DFT results

Calculations on SeS (P1) (P1 ordering, 33% unlike pairs) with PBE+D3(BJ) yield an atomic volume of 23.7 Å³ per atom.

Calculations on a sheet of VSSe (-0.5% biaxial strain in its plane) with GGA-PBE (remark: doubtful: the gap is so narrow that the bands may be crossed or inverted) yield a theoretical energy band gap of 0.08 eV.

Experimentally, unstrained SnO2 (P42/mnm) has a band gap of 3.6 eV (300 K, optical). With HSE06 hybrid DFT, we obtain for SnO<sub>2</sub> (P4<sub>2</sub>/nmc) (lattice parameters set to ZrO<sub>2</sub> values) a theoretical minimum direct band gap of 2.655 eV.

With GGA-PBEsol, we obtain for InGaAl2Sb4 (Pmm2) (at 2 GPa) a min. optical phonon freq. at Γ (imag. as negative) of 36.54 cm^-1.

Calculations on SnCdSSe (R3m) (on the lattice of SnGeSSe) with r2SCAN meta-GGA yield a ⟨d<sub>NN</sub>⟩ of 2.725 Å and an average of the 6 shortest interatomic distances from the Cd site of 2.849 Å.

With GFN1-xTB (tight binding), we obtain for Ga<sub>3</sub>AlP<sub>3</sub>As (R3m) (biaxially strained by +2% in the (0001) plane) an energy relative to the unstrained structure of 7.711 meV atom⁻¹ and a mean biaxial stress (tension positive) of 2.678 GPa.

With GGA-PBEsol, we obtain for Pt3Ni3GeSi2 (I-4m2) a DOS within ~0.2 eV of E<sub>F</sub> of 0.317 states/eV per atom.

Calculations on NbSiC2 (R3m) with GGA-PBE yield an E<sub>form</sub> of 0.10 eV/atom.

Calculations on AsIn3O6 (R3) with GGA-PBE yield a hole effective mass m<sub>h</sub>* harmonically averaged over directions of 2.375 m_e.

Calculations on SnSiC<sub>2</sub> (P6<sub>3</sub>mc) with GGA-PBE yield a min. optical phonon freq. at Γ (imag. as negative) of 83.70 cm^-1 and an ε<sub>∞</sub> (isotropic average) of 8.455.

Calculations on Y2TaNbO8 (C2) (+1.5% uniaxial strain along [010]) with PW91 yield an energy relative to the unstrained structure of 1.536 meV atom⁻¹ and a longitudinal stress in uniaxial tension (+) or compression (−) of 2.534 GPa.

Calculations on K<sub>2</sub>SnGeCl<sub>6</sub> (Pm) (biaxially strained by +1.5% in the (100) plane) with r2SCAN meta-GGA yield an atomic volume of 30.7 Å³ per atom.